We ran r2SCAN on the neutral oxygen vacancy in stronalsite (Al4Na2O16Si4Sr) (O-rich) and found that its ΔE_f is 5.97 eV.

When Al16Ti7RuO40 (space group Fmm2) is calculated with r2SCAN, the mean atomic volume is 10.2 Å^3/atom.

We ran r²SCAN+rVV10 on orthorhombic CdSeTe4Zn4 (space group #44) and found that its incompressibility is 53 GPa.

We ran r2SCAN on tetragonal HfPd5Si (space group #123) and found that its E_f is -0.82 eV per atom.

We ran r²SCAN+U on rhombohedral Ba2MoO6Zn (space group #166) and found that its theoretical E_g is 2.69 eV.

We ran PBEsol on tetragonal S4Sc5Si (space group #87) and found that its crystal density is 3.59 g/cc, its energy relative to competing phases is 25 meV per atom and its total density of states (TDOS) at E_F is 0.40 per eV per atom.

We ran r2SCAN on tetragonal AgCdHf2 (space group #99) and found that its E_f is -0.12 eV per atom.

We ran r2SCAN on the (010) surface of Ag3Sn4Se8 (space group C2/m) and found that its surface energy per unit area is 0.29 J m-2.

When the (11-20) surface of rhombohedral ordered AlSb0.5P0.5 (space group #160) is calculated with the study of adsorption in HSE06 (starting from r²SCAN+rVV10's structures), the hybrid-DFT (HSE06) adsorption energy for *O is -0.08 eV.

We ran G0W0 from r²SCAN (with r²SCAN's spin-orbit coupling added) on orthorhombic Ca2GaN4P (space group #31) and found that its theoretical G0W0+SOC direct band gap is 2.94 eV and its lowest direct bandgap relative to the fundamental bandgap (one-shot GW with spin-orbit interaction) is 0.00 eV.

When the (20-3) surface of Ge3SbTe6 (space group P21/m) is calculated with r²SCAN+rVV10, the work function Φ is 4.59 eV.

When tetragonal Mn2P2Ra (space group #139) is calculated with r2SCAN, the net spin moment is 0.00 Bohr magnetons per atom.

We ran r2SCAN on the neutral chromium vacancy in mariinskite (BeCr2O4) (Cr-rich) and found that its ΔE_f is 6.50 eV.

We ran r2SCAN on tetragonal Al8Cu (space group #139) and found that its mean atomic volume is 15.3 Å^3/atom.

When cubic OSc6Sn2 (space group #225) is calculated with r2SCAN, the modulus of elasticity in shear is 46 GPa and the elastic modulus is 117 GPa.

We ran r2SCAN on rhombohedral Ba2N (space group #166) and found that its E_f is -0.59 eV per atom.

We ran r2SCAN on matlockite-type BaClF and found that its mean atomic volume is 23.4 Å^3/atom. In experiments on it, the volume is 23.56 Å³/atom (diffraction).

When hexagonal AgCaGa (space group #187) is calculated with r2SCAN, the theoretical E_g is 0.00 eV.

We ran r2SCAN on chalcopyrite CuGaTe2 and found that its crystal density is 5.91 g/cc, its energy relative to competing phases is -36 meV per atom and its cohesive energy of the solid is 3.16 eV per atom. As measured, it has a density of 5.99 g/cm³ (chalcopyrite) and a cohesive energy of 3.239 eV per atom (heat of atomization).

When rhombohedral Ag2Br6Zr (space group #148) is calculated with HSE06, the theoretical E_g is 2.94 eV.

We ran HSE06 on cubic Bi4Cu3Tm3 (space group #220) (remark: 4f levels left out) and found that its theoretical E_g is 0.72 eV.

When the (001) surface of Fe3GaB (space group C2/m) is calculated with r2SCAN, the surface energy per unit area is 1.07 J m-2.

We ran r2SCAN on the (001) surface of orthorhombic Ag2S3 (space group #43) and found that its surface energy per unit area is 0.22 J m-2.

We ran r2SCAN on tetragonal CeCu6Si2 (space group #123) and found that its modulus of elasticity in shear is 59 GPa and its elastic modulus is 153 GPa.